Compound & Symmetry & Case & expt. & Functional & Result \\
\hline
ZrSnS4 & P3m1, no. 156 & - & - & DFT (PBE) & calculated band gap E_g 1.01 eV \\
ZrSiO4 (zirconium orthosilicate) & P2, no. 3 & - & ZrSiO4 (I41/amd): volume 10.86 Å³/atom (diffraction) & DFT (PBE) & atomic volume 18.8 Å³/atom \\
Y2Ga2AlInN6 & P1 & P1 order with 43% unlike pairs & - & DFT (PBE) & atomic volume 14.1 Å³/atom \\
ThOs2B2 & Fddd & +0.5% biaxial strain in the (010) plane & - & r2SCAN meta-GGA & D(E) averaged from about 0.2 eV below to about 0.2 eV above E_F 0.280 states/eV per atom; strain energy E_s 0.903 meV per atom; avg. in-plane stress (+ = tension) 1.915 GPa \\